First-principles data

When AlCdInO4 in R3m (-1.5% [0001] uniaxial strain) is calculated with DFT-PBEsol, the volume is 12.2 Å³ per atom. We ran GFN1-xTB (tight binding) on Ge9Si in R3m (-1% [11-20] uniaxial strain) and found that its volume is 24.0 Å³ per atom. We ran GFN1-xTB (tight binding) on NbS7SeW3 in P3m1 (+1% [1-100] uniaxial strain) and found that its volume is 17.2 Å³ per atom. We ran DFT-r2SCAN on OsO3 in Pm-3m and found that its volume is 13.0 Å³ per atom. We ran DFT-r2SCAN on Ba2O6SbTa in Fm-3m and found that its volume is 15.4 Å³ per atom. When C2LiNa in Imm2 ((010) biaxial strain, ε = +2%) is calculated with DFT-PBE, the volume is 15.9 Å³ per atom. We ran DFT-PBE on Al2GaN3 in Cm and found that its volume is 11.0 Å³ per atom. We ran DFT-r2SCAN on magnesium silicide (Mg2Si) in Fm-3m and found that its volume is 21.1 Å³ per atom. Experimentally, it has a volume of 21.22 Å³/atom (diffraction). We ran WC on NbO6Sr2Ti in P4/mmm ((110) biaxial strain, ε = -1.2%) and found that its volume is 12.3 Å³ per atom. When As2MgPt in R3m is calculated with PET-OMat-S (machine-learned potential), the volume is 24.5 Å³ per atom. We ran DFT (LDA) on BaBi2Mg2 in P-3m1 (-1.2% [0001] uniaxial strain) and found that its volume is 32.3 Å³ per atom. Experiment gives unstrained BaBi2Mg2 (P-3m1) a volume of 33.63 Å³/atom (diffraction). We ran PET-OMat-S (machine-learned potential) on CoFeNiPt in Pmmm (-0.5% [010] uniaxial strain) and found that its volume is 12.4 Å³ per atom.